At the HSE06@PBE level, Se in P21/c (-1.5% biaxial strain in the (001) plane, other dimensions held) shows a computed band-gap energy of 1.91 eV. In experiments on unstrained Se (β, P21/c), the band gap is 1.74 eV. According to PBE, GeBi2Te4 in R-3m has a computed band-gap energy of 0.55 eV. When it is measured, the band gap is 0.18 eV. According to PBE0, rocksalt YN in No. 225 has a computed band-gap energy of 1.83 eV. When YN (Fm-3m) is measured, the band gap is 1.5 eV. According to SCAN, Hf2ZrO6 in Immm (at 9 GPa) has a computed band-gap energy of 4.12 eV. According to LDA, ScTaO₄ in No. 119 has a direction-averaged hole mass mh (harmonic mean) of 1.759 m_e. According to PBE0@PBE, cubic perovskite CaSnO₃ in No. 221 has a computed band-gap energy of 4.25 eV. Experiment gives CaSnO3 (orthorhombic perovskite, Pnma) a band gap of 4.4 eV. According to rSCAN, TaMoSe₄ in No. 10 has a computed band-gap energy of 0.00 eV. According to r²SCAN+D3(BJ), zinc-blende GaP in F-43m has a volume of 20.3 A^3/atom. Experimentally, it has a volume of 20.24 Å³/atom (diffraction).